DFT results

BeHg<sub>3</sub>S<sub>4</sub> [I-42m] by PET-OMat-S (machine-learned potential) -> volume 23.0 Å³/atom
La<sub>2</sub>PdCuGe<sub>2</sub> [P-6m2], +1.6% uniaxial strain parallel to [1-100] by SevenNet-0 (machine-learned potential) -> volume 22.7 Å³/atom
NaCoO2 [P4/nmm] by MACE-MPA-0+D3(BJ) (machine-learned potential) (remark: not the ground state) -> volume 12.3 Å³/atom
antiperovskite Ca<sub>3</sub>SnO [Pm-3m], -0.75% (111) biaxial strain by vdW-DF2 -> volume 23.2 Å³/atom; vs experiment: unstrained Ca3SnO (Pm-3m): volume = 22.59 Å³/atom (diffraction)